Computed values

We ran DFT-r2SCAN on CoSi (Fm-3m) (remark: doubtful: it includes the strain energy of another functional's geometry) and found that its relative total energy (P213 phase taken as zero) is 771.2 meV/atom.

When NiAs-type chromium antimonide (P6₃/mmc, No. 194) (external pressure of 5 GPa) is calculated with DFT-PBEsol, the net magnetization is 1.24 μB/atom.

When hexagonal gallium phosphide ([11̄00] axis strained uniaxially by +0.5%) is calculated with DFT-PBEsol, the average Poisson strain is -0.103 %.

We ran PBE0@PBE on a 2D form of MoW₃Se₆Te₂ and found that its calculated energy gap is 2.51 eV.

When MgSiP₂ (magnesium silicon phosphide) (Pna2₁, No. 33) is calculated with DFT-PBEsol, the E_f is -0.41 eV per atom.

When cubic cadmium telluride ([111] axis strained uniaxially by -1.5%) is calculated with HSE06@PBE, the calculated minimum direct energy gap is 1.216 eV. Measurements on unstrained CdTe (F-43m) find a band gap of 1.45 eV (bulk).

When Pb₄GeSn₃ (P2, No. 3) (+2% [001] uniaxial strain, lateral dimensions fixed) is calculated with DFT-r2SCAN, the average nearest-neighbour interatomic distance is 2.825 Å, the shortest bond length from Pb to its first coordination sphere is 2.806 Å and the d_max from Pb to its first coordination shell is 2.990 Å.

When HfTiN₂ (P6̄m2, No. 187) is calculated with PW91, the electronic density of states near the Fermi level (within about 0.2 eV) is 0.284 states/eV per atom.

When rhombohedral scandium fluoride (R3̄c, No. 167) is calculated with PET-OMat-S (machine-learned potential), the volume is 16.8 Å^3/atom. In experiments on ScF3 (Pm-3m), the volume is 16.15 Å³/atom (300 K, diffraction).

We ran rSCAN on BiScO₃ (bismuth scandate) (R3c, No. 161) (remark: doubtful: it includes the strain energy of another functional's geometry) and found that its E_f is -2.61 eV per atom.

When WSbI (P6̄m2, No. 187) is calculated with rev-vdW-DF2, the volume is 24.2 Å^3/atom.

When Hf₂ZrTiO₈ (Pmm2, No. 25) (external pressure of 3 GPa) is calculated with DFT-PBEsol, the calculated minimum direct energy gap is 2.866 eV.

When Ga2AlP3 (P3m1) is calculated with DFT-PBE, the E_f is -0.53 eV per atom.

When LaNbO₄ (lanthanum niobate) (P4̄m2, No. 115) is calculated with B3LYP, the calculated minimum direct energy gap is 3.791 eV. Measurements on LaNbO4 (C2/c) find an optical gap of 4.35 eV (from a fit that allows for excitons, at an unstated temperature, by diffuse reflectance, on a powder).

We ran PET-OMat-S (machine-learned potential) on HfTa3NbC5 (Imm2) (-0.75% biaxial strain in the (001) plane) and found that its volume is 11.4 Å^3/atom.

When ZnSiSb₂ (P4/mmm, No. 123) is calculated with DFT-r2SCAN, the ⟨vF⟩ is 10.99 10⁵ m/s.

We ran rSCAN on TaRe2 (I4/mmm) and found that its electronic density of states near the Fermi level (within about 0.2 eV) is 0.610 states/eV per atom and its ⟨vF⟩ is 6.696 10⁵ m/s.

When CuInW₂O₈ (P2, No. 3) is calculated with PET-OMAD-S+D3(BJ) (machine-learned potential), the volume is 11.3 Å^3/atom. Experimentally, CuInW2O8 (C2/c) has a volume of 11.68 Å³/atom (diffraction).

We ran PET-MAD-S 1.6 (machine-learned potential) on Ta2NbWC4 (R3m) (+1.5% shear strain between [1-100] and [11-20]) and found that its strain energy is 1.011 meV/atom and its shear stress component is 2.094 GPa.

We ran PBE+U on EuY₂S₄ (I4̄2d, No. 122) and found that its net magnetization is 1.00 μB/atom.

We ran MACE-MPA-0 (machine-learned potential) on Zr₄Ti₂NbN₇ (R3̄m, No. 166) (biaxial ε∥ = -0.5%, (0001) plane) and found that its volume is 11.2 Å^3/atom.

We ran PET-OMat-S (machine-learned potential) on Li₂IBr (P4/mmm, No. 123) and found that its volume is 24.3 Å^3/atom.

We ran DFT-PBE on CoNiSn₈ (C222, No. 21) and found that its electronic density of states near the Fermi level (within about 0.2 eV) is 0.435 states/eV per atom.

When thortveitite-type manganese pyrophosphate (biaxial ε∥ = +0.5%, (100) plane) is calculated with DFT-PBE, the maximum site-projected spin moment is 4.511 Bohr magnetons.

When Te (Pm-3m) (at 4 GPa) is calculated with DFT-PBEsol, the cell length a is 3.080 Å, the crystallographic density Dx is 7.250 g/cm3, the average nearest-neighbour interatomic distance is 3.080 Å and the minimum pair distance r_min around Te sites is 3.080 Å. In the lab, Te (metallic, P3121) at ambient pressure shows a density of 6.25 g/cm³ (293 K).

We ran MACE-MPA-0 (machine-learned potential) on half-Heusler TiNiGe (F-43m) (remark: without LO-TO splitting) and found that its maximum zone-center phonon frequency (no LO-TO splitting) is 230 1/cm.

When PrSbTe (P4/nmm) is calculated with MACE-MPA-0 (machine-learned potential), the E_f is -1.20 eV per atom.

When rutile GeO2 (P42/mnm) (started as Pnnm) is calculated with DFT (LDA), the E_f is -2.04 eV per atom. As measured, it has a formation enthalpy of -580.1 kJ/mol, or -2.004 eV/atom (298.15 K).

When TiNbGe₂Si₂ (C2, No. 5) is calculated with DFT-r2SCAN, the electronic density of states near the Fermi level (within about 0.2 eV) is 0.275 states/eV per atom.

When Pd₃P₂S₈ (palladium thiophosphate) (P3̄m1, No. 164) (biaxial ε∥ = -0.5%, (0001) plane) is calculated with PBE+D3(BJ), the electron effective mass m* is 1.08 m_0.

We ran DFT-PBE on Rh₂Co₄Ni (Imm2, No. 44) (biaxial ε∥ = -2.4%, (100) plane) and found that its cell length a is 2.643 Å, its b lattice parameter is 3.504 Å, its length of lattice vector c is 17.58 Å, its crystallographic density Dx is 10.21 g/cm3, its average nearest-neighbour interatomic distance is 2.411 Å and its shortest bond length from Ni to its first coordination sphere is 2.389 Å.

When GdV2Ge2 (I4/mmm) is calculated with LDA (VWN), the calculated energy gap is 0.00 eV.